MACE-MPA-0 (machine-learned potential) predicts that t-LaNbO4 has a V/N of 14.5 Å³ per atom. As measured, LaNbO4 (C2/c) has a volume of 13.85 Å³/atom (diffraction). GGA-PBE gives Li2ZnSi3 (P3m1) a V/N of 15.7 Å³ per atom. GGA-PBE gives InCdAlO4 (R3m) a V/N of 12.7 Å³ per atom. r²SCAN gives VGe2Sb (R3m) a V/N of 20.0 Å³ per atom. DFT-LDA gives K4SeS (P4/mmm) a V/N of 32.9 Å³ per atom. LDA+U predicts that Pb2ZrTiO6 (P4mm) has a V/N of 13.2 Å³ per atom. GGA-PBE predicts that W3GeSi5 (Fmm2) has a V/N of 14.0 Å³ per atom. DFT-LDA predicts that InGa2Al2As5 (Imm2) has a V/N of 23.3 Å³ per atom. GGA-PBE predicts that Ge3Si5 (Pm) has a V/N of 21.5 Å³ per atom. PET-MAD-S 1.6 (machine-learned potential) gives Al3Ga3As2P4 (Cm) a V/N of 21.2 Å³ per atom. GGA-PBEsol predicts that LiCuZr4Sb6 (I-42m) has a V/N of 21.8 Å³ per atom. PET-OMat-S (machine-learned potential) predicts that Ta3Hf5Si8 (Pmm2) has a V/N of 17.1 Å³ per atom. revPBE predicts that CdZnSeTe (R3m) has a V/N of 31.1 Å³ per atom. MACE-MPA-0 (machine-learned potential) gives SnSiO4 (Cmmm) a V/N of 10.2 Å³ per atom. SevenNet-l3i5 (machine-learned potential) predicts that Zn2CdHg3Te6 (Cm) has a V/N of 34.3 Å³ per atom. PET-OMat-S (machine-learned potential) gives Cd2PbHg3S3Se3 (P31m) a V/N of 30.0 Å³ per atom.